Computed values

* intermetallic Ba4Mg2RhCu [P-6m2], neutral antisite Rh on the Mg sublattice (next to 3 Rh), 32-atom simulation cell: MS-PBEl density of states within about 0.4 eV of the Fermi level 0.875 states/eV per atom
* Ba3ZrRu2O9 (barium zirconium ruthenium oxide) [P63/mmc], Cr substitutional on Ru, on 1 of 4 sublattice sites: r²SCAN+rVV10 density of states within about 0.4 eV of the Fermi level 0.232 states/eV per atom, spin polarisation near the Fermi level -9.74 %, net spin moment of the cell 2.048 μB, largest spin moment on one atom 2.217 μB
* yttrium tetraboride [P4/mbm]: LDA density of states within about 0.4 eV of the Fermi level 0.113 states/eV per atom
* PdCuAl2 [P4/mmm], Co substituting for Cu, 1 in 8: HSE06 density of states within about 0.4 eV of the Fermi level 0.210 states/eV per atom
* intermetallic AgZn4 [C2/m]: HSE06 density of states within about 0.4 eV of the Fermi level 0.233 states/eV per atom
* CoSeS [P213], Te substitutional on S, on 1 of 8 sublattice sites: PBEsol density of states within about 0.4 eV of the Fermi level 0.714 states/eV per atom
* intermetallic Sc2Fe3Al [P63/mmc], Y substitutional on Sc, on 1 of 12 sublattice sites: r2SCAN density of states within about 0.4 eV of the Fermi level 0.860 states/eV per atom, spin polarisation near the Fermi level -38.67 %, net spin moment of the cell 29.19 μB, largest spin moment on one atom 2.413 μB
* intermetallic AuBi [P63/mmc]: HSEsol density of states within about 0.4 eV of the Fermi level 0.322 states/eV per atom
* Mo4Ge3Si5 [P4mm], Ta substituting for Mo (site 4 of 4), 1 in 16: PBEsol density of states within about 0.4 eV of the Fermi level 0.200 states/eV per atom
* neptunium diboride [P6/mmm], neutral H interstitial, 24-atom simulation cell: PBEsol density of states within about 0.4 eV of the Fermi level 1.027 states/eV per atom, spin polarisation near the Fermi level 10.66 %, net spin moment of the cell 1.899 μB, largest spin moment on one atom 1.853 μB
* Cs2TaClBr5 [I4mm], Nb substitutional on Ta, on 1 of 4 sublattice sites: r2SCAN density of states within about 0.4 eV of the Fermi level 0.804 states/eV per atom
* Ti7WC6N2 [Pm], Mo substitutional on Ti (site 1 of 7), on 1 of 14 sublattice sites: PBEsol density of states within about 0.4 eV of the Fermi level 0.332 states/eV per atom
* Hf2ZrRhAu2Al3 [Amm2], neutral Hf-on-Au antisite, 36-atom cell: PBEsol density of states within about 0.4 eV of the Fermi level 0.588 states/eV per atom
* intermetallic VNi14Ga [P4/mmm], neutral Ni-site vacancy (site 3 of 5), 32-atom simulation cell: r2SCAN (remark: doubtful) density of states within about 0.4 eV of the Fermi level 1.001 states/eV per atom, spin polarisation near the Fermi level -61.62 %, net spin moment of the cell 12.66 μB, largest spin moment on one atom 0.979 μB
* hexagonal Mn3Sn: HISS density of states within about 0.4 eV of the Fermi level 0.439 states/eV per atom, spin polarisation near the Fermi level -58.96 %, largest spin moment on one atom 4.260 μB [observed: ordered moment = 3 μB (hexagonal, AB-stacked breathing kagome, for Mn, neutron diffraction)]
* Ag6InSb (silver indium antimonide) [P4/mmm]: rMS-RPBEl density of states within about 0.4 eV of the Fermi level 0.273 states/eV per atom
* ordered Zr1.5Ti1.5TaN [Fmmm]: PBEsol density of states within about 0.4 eV of the Fermi level 0.804 states/eV per atom, shear modulus (Hill average) 87.49 GPa, Young's modulus (Hill average) 225.3 GPa, highest zone-centre vibration of the computed cell 614.8 cm⁻¹, Poisson's ratio (Hill average) 0.287, longitudinal speed of sound in a polycrystal 5.882 km/s
* beta-Ti3Au [Pm-3n], Rh substituting for Au, 1 in 8: PBEsol density of states within about 0.4 eV of the Fermi level 1.119 states/eV per atom
* potassium nitride [P63/mcm], P substitutional on N, dopant: P, 25%: rSCAN density of states within about 0.4 eV of the Fermi level 0.766 states/eV per atom
* Mn3Fe8Si5 (manganese iron silicide) [Pm-3m], Ge substitutional on Si (site 3 of 3), dopant: Ge, 20%: HSE06 (remark: doubtful: the cell isn't fully relaxed) density of states within about 0.4 eV of the Fermi level 0.383 states/eV per atom, spin polarisation near the Fermi level -20.60 %, net spin moment of the cell 26.68 μB, largest spin moment on one atom 3.394 μB
* NiAsO2 [P1], neutral O vacancy (site 1 of 4), 32-atom cell: PBEsol (remark: not the ground state) density of states within about 0.4 eV of the Fermi level 0.448 states/eV per atom, spin polarisation near the Fermi level -17.83 %, net spin moment of the cell 3.972 μB, largest spin moment on one atom 0.970 μB
* intermetallic Mg5Pd4In4 [P-1], neutral Mg-site vacancy (site 1 of 2), 26-atom simulation cell: PBEsol (remark: doubtful) density of states within about 0.4 eV of the Fermi level 0.310 states/eV per atom
* intermetallic YNi2Zn3 [P6/mmm]: LDA density of states within about 0.4 eV of the Fermi level 0.599 states/eV per atom
* Pd3Ge [Pnma]: vdW-DF-cx density of states within about 0.4 eV of the Fermi level 0.304 states/eV per atom